When GaBP$_{2}$ [No. 115] is calculated with r²SCAN, the unit-cell parameter a is 3.488 Å, the c-axis length is 5.143 Å, the crystallographic density D$_{x}$ is 3.781 g/cm^3, the average nearest-neighbor distance is 2.113 Å, the minimum distance from Ga to its nearest neighbors is 2.292 Å and the longest Ga bond length in the first coordination shell is 2.292 Å.

When the tungsten molybdenum sulfide W$_{2}$MoS$_{6}$ [No. 8] (+1.2% biaxial strain in the (001) plane) is calculated with r2SCAN+D3(BJ), the unit-cell parameter a is 12.64 Å, the lattice constant b is 3.208 Å, the c-axis length is 9.595 Å, the crystallographic density D$_{x}$ is 6.615 g/cm^3, the average nearest-neighbor distance is 2.400 Å and the minimum distance from S to its nearest neighbors is 2.391 Å.

When GaAlPSb [R3m] is calculated with r²SCAN, the unit-cell parameter a is 4.098 Å, the c-axis length is 20.20 Å, the crystallographic density D$_{x}$ is 4.230 g/cm^3 and the average nearest-neighbor distance is 2.444 Å.

When Hf2SnS6 [P-3m1] (at 1.5 GPa) is calculated with HSE06+D3, the unit-cell parameter a is 3.603 Å, the c-axis length is 17.36 Å, the crystallographic density D$_{x}$ is 5.682 g/cm^3, the average nearest-neighbor distance is 2.531 Å, the minimum distance from S to its nearest neighbors is 2.526 Å and the longest S bond length in the first coordination shell is 2.541 Å.

When stannite-type Cu$_{2}$ZnGeTe$_{4}$ is calculated with r²SCAN, the unit-cell parameter a is 6.026 Å, the c-axis length is 11.99 Å, the crystallographic density D$_{x}$ is 5.918 g/cm^3 and the average nearest-neighbor distance is 2.580 Å. In experiments on it, a = 5.999, c = 11.918 Å (powder X-ray diffraction) and the density is 6.067 g/cm³ (stannite, 300 K, X-ray).

We ran PBEsol on intermetallic Ti$_{3}$Zn$_{2}$Cd [No. 65] and found that its unit-cell parameter a is 4.002 Å, its lattice constant b is 11.95 Å, its c-axis length is 3.984 Å, its crystallographic density D$_{x}$ is 6.739 g/cm^3, its average nearest-neighbor distance is 2.775 Å and its mean Cd–neighbor distance (12 nearest neighbors) is 2.843 Å.

We ran r²SCAN on Be$_{3}$ZnS$_{3}$Se [No. 160] and found that its unit-cell parameter a is 3.581 Å, its c-axis length is 35.47 Å, its crystallographic density D$_{x}$ is 3.385 g/cm^3 and its average nearest-neighbor distance is 2.158 Å.

We ran r²SCAN on intermetallic TaWMo$_{4}$ [No. 65] (-2% biaxial strain in the (010) plane) and found that its unit-cell parameter a is 4.398 Å, its lattice constant b is 9.678 Å, its c-axis length is 4.396 Å, its crystallographic density D$_{x}$ is 13.29 g/cm^3, its average nearest-neighbor distance is 2.713 Å and its minimum distance from Mo to its nearest neighbors is 2.699 Å.

When hafnium disulphide [No. 166] is calculated with HSE06+D3, the unit-cell parameter a is 3.618 Å, the c-axis length is 18.41 Å, the crystallographic density D$_{x}$ is 5.790 g/cm^3, the average nearest-neighbor distance is 2.533 Å, the minimum distance from Hf to its nearest neighbors is 2.533 Å and the longest Hf bond length in the first coordination shell is 2.533 Å. When HfS2 (P-3m1) is measured, the density is 6.03 g/cm³.

When zinc-blende GaSb [F-43m] (at 4 GPa) is calculated with PBEsol, the unit-cell parameter a is 5.979 Å, the crystallographic density D$_{x}$ is 5.950 g/cm^3, the average nearest-neighbor distance is 2.589 Å, the minimum distance from Sb to its nearest neighbors is 2.589 Å, the longest Sb bond length in the first coordination shell is 2.589 Å and the dilatation ΔV/V is -6.378 %. When GaSb (cubic, F-43m) at ambient pressure is measured, a = 6.09 Å (single crystal). When GaSb (zincblende, F-43m) at ambient pressure is measured, the density is 5.614 g/cm³.

We ran PBEsol on Ga$_{2}$Al$_{2}$N$_{3}$P [No. 156] and found that its unit-cell parameter a is 3.288 Å, its c-axis length is 10.96 Å, its crystallographic density D$_{x}$ is 4.311 g/cm^3, its average nearest-neighbor distance is 1.981 Å, its minimum distance from P to its nearest neighbors is 2.212 Å and its longest P bond length in the first coordination shell is 2.378 Å.

We ran r²SCAN on intermetallic Nb$_{3}$Ru [No. 225] (at 5 GPa) and found that its unit-cell parameter a is 6.384 Å, its crystallographic density D$_{x}$ is 9.694 g/cm^3, its average nearest-neighbor distance is 2.765 Å, its minimum distance from Nb to its nearest neighbors is 2.765 Å, its longest Nb bond length in the first coordination shell is 2.765 Å and its dilatation ΔV/V is -2.182 %.

When ordered GaSe$_{0.5}$S$_{0.5}$ [No. 156] is calculated with HSE06+D3, the unit-cell parameter a is 3.676 Å, the c-axis length is 16.14 Å, the crystallographic density D$_{x}$ is 4.405 g/cm^3 and the average nearest-neighbor distance is 2.395 Å.

When the sodium lead tin chloride Na$_{2}$PbSnCl$_{6}$ [No. 146] is calculated with r²SCAN, the unit-cell parameter a is 7.293 Å, the c-axis length is 18.67 Å, the crystallographic density D$_{x}$ is 3.386 g/cm^3, the average nearest-neighbor distance is 2.728 Å, the minimum distance from Cl to its nearest neighbors is 2.701 Å and the longest Cl bond length in the first coordination shell is 3.065 Å.

When AlIn3NP3 [Cm] is calculated with r²SCAN, the unit-cell parameter a is 12.84 Å, the lattice constant b is 3.949 Å, the c-axis length is 6.840 Å, the crystallographic density D$_{x}$ is 4.661 g/cm^3, the average nearest-neighbor distance is 2.257 Å and the lattice angle β of the conventional cell is 100.7 deg.

When Mg$_{2}$Al$_{2}$S$_{2}$Se$_{3}$ [No. 164] (-3% uniaxial strain along [1-100]) is calculated with HSE06+D3, the unit-cell parameter a is 3.728 Å, the c-axis length is 15.86 Å, the crystallographic density D$_{x}$ is 3.443 g/cm^3, the average nearest-neighbor distance is 2.354 Å, the minimum distance from Al to its nearest neighbors is 2.156 Å and the longest Al bond length in the first coordination shell is 2.156 Å.

When Sn3As4 [P-43m] is calculated with r²SCAN, the unit-cell parameter a is 5.816 Å, the crystallographic density D$_{x}$ is 5.537 g/cm^3 and the average nearest-neighbor distance is 2.652 Å.

When the mercury zinc telluride HgZn$_{5}$Te$_{6}$ [No. 21] is calculated with r²SCAN, the unit-cell parameter a is 6.188 Å, the lattice constant b is 18.56 Å, the c-axis length is 6.188 Å, the crystallographic density D$_{x}$ is 6.043 g/cm^3 and the average nearest-neighbor distance is 2.664 Å.

When GaAl7N8 [Cmmm] (+2% biaxial strain in the (001) plane) is calculated with r²SCAN, the unit-cell parameter a is 5.857 Å, the lattice constant b is 16.57 Å, the c-axis length is 2.856 Å, the crystallographic density D$_{x}$ is 4.442 g/cm^3, the average nearest-neighbor distance is 2.038 Å and the minimum distance from Al to its nearest neighbors is 2.010 Å.

When MgSc4C2S [P-6m2] is calculated with PBEsol, the unit-cell parameter a is 3.357 Å, the c-axis length is 14.05 Å, the crystallographic density D$_{x}$ is 3.151 g/cm^3 and the average nearest-neighbor distance is 2.450 Å.

We ran HSE06 on 2H-BaNiO3 [P63/mmc] (-2% uniaxial strain along [0001]) and found that its unit-cell parameter a is 5.662 Å, its c-axis length is 4.679 Å, its crystallographic density D$_{x}$ is 6.237 g/cm^3, its average nearest-neighbor distance is 2.045 Å, its minimum distance from Ni to its nearest neighbors is 1.847 Å and its longest Ni bond length in the first coordination shell is 1.847 Å. As measured, unstrained BaNiO3 (hexagonal, P63/mmc) has a = 5.635, c = 4.804 Å (powder X-ray diffraction).

We ran r²SCAN on intermetallic In$_{2}$SnBi$_{2}$ [No. 12] (-0.5% biaxial strain in the (100) plane) and found that its unit-cell parameter a is 9.165 Å, its lattice constant b is 5.906 Å, its c-axis length is 11.50 Å, its crystallographic density D$_{x}$ is 8.612 g/cm^3, its average nearest-neighbor distance is 3.170 Å and its minimum distance from Sn to its nearest neighbors is 3.094 Å.

When In$_{4}$NP$_{3}$ [No. 160] is calculated with r²SCAN, the unit-cell parameter a is 4.022 Å, the c-axis length is 39.56 Å, the crystallographic density D$_{x}$ is 5.090 g/cm^3, the average nearest-neighbor distance is 2.408 Å, the minimum distance from P to its nearest neighbors is 2.505 Å and the longest P bond length in the first coordination shell is 2.553 Å.

We ran HSE06+D3 on Mg$_{2}$H$_{2}$O$_{3}$ [No. 164] (-1% uniaxial strain along [11-20]) and found that its unit-cell parameter a is 3.037 Å, its c-axis length is 7.302 Å, its crystallographic density D$_{x}$ is 2.827 g/cm^3, its average nearest-neighbor distance is 1.432 Å, its minimum distance from O to its nearest neighbors is 0.957 Å and its longest O bond length in the first coordination shell is 2.139 Å.

When In$_{3}$Ga$_{2}$P$_{3}$As$_{2}$ [No. 44] (+2% biaxial strain in the (001) plane) is calculated with HSE06, the unit-cell parameter a is 4.181 Å, the lattice constant b is 4.181 Å, the c-axis length is 28.63 Å, the crystallographic density D$_{x}$ is 4.822 g/cm^3, the average nearest-neighbor distance is 2.504 Å and the minimum distance from In to its nearest neighbors is 2.557 Å.

When In$_{3}$Al$_{2}$AsSb$_{4}$ [No. 160] is calculated with PBEsol, the unit-cell parameter a is 4.449 Å, the c-axis length is 54.37 Å, the crystallographic density D$_{x}$ is 5.133 g/cm^3, the average nearest-neighbor distance is 2.673 Å, the minimum distance from Al to its nearest neighbors is 2.457 Å and the longest Al bond length in the first coordination shell is 2.703 Å.

When GaAl$_{2}$BP$_{4}$ [No. 38] is calculated with HSE06, the unit-cell parameter a is 3.689 Å, the lattice constant b is 7.411 Å, the c-axis length is 10.61 Å, the crystallographic density D$_{x}$ is 2.959 g/cm^3, the average nearest-neighbor distance is 2.180 Å and the mean Al–neighbor distance (4 nearest neighbors) is 2.346 Å.

We ran r²SCAN on HgTl2PbBr4 [C2/m] (-0.75% biaxial strain in the (010) plane) and found that its unit-cell parameter a is 13.76 Å, its lattice constant b is 4.566 Å, its c-axis length is 9.389 Å, its crystallographic density D$_{x}$ is 6.877 g/cm^3, its average nearest-neighbor distance is 3.127 Å and its minimum distance from Tl to its nearest neighbors is 3.202 Å.

We ran r2SCAN+D3(BJ) on Te$_{2}$Se [No. 186] (at 6 GPa) and found that its unit-cell parameter a is 3.928 Å, its c-axis length is 11.93 Å, its crystallographic density D$_{x}$ is 6.962 g/cm^3, its average nearest-neighbor distance is 2.860 Å, its minimum distance from Se to its nearest neighbors is 2.812 Å and its longest Se bond length in the first coordination shell is 2.812 Å.

When TiSi$_{4}$C$_{5}$ [No. 82] is calculated with r²SCAN, the unit-cell parameter a is 6.996 Å, the c-axis length is 4.445 Å, the crystallographic density D$_{x}$ is 3.362 g/cm^3, the average nearest-neighbor distance is 1.902 Å, the minimum distance from C to its nearest neighbors is 1.886 Å and the longest C bond length in the first coordination shell is 2.030 Å.

When CaIn3 [Pm-3m] is calculated with PBEsol, the unit-cell parameter a is 4.635 Å, the crystallographic density D$_{x}$ is 6.411 g/cm^3 and the average nearest-neighbor distance is 3.278 Å.

When AlB$_{2}$N$_{3}$ [No. 44] (-1% uniaxial strain along [010]) is calculated with r²SCAN, the unit-cell parameter a is 2.724 Å, the lattice constant b is 8.094 Å, the c-axis length is 3.931 Å, the crystallographic density D$_{x}$ is 3.473 g/cm^3, the average nearest-neighbor distance is 1.608 Å and the minimum distance from Al to its nearest neighbors is 1.818 Å.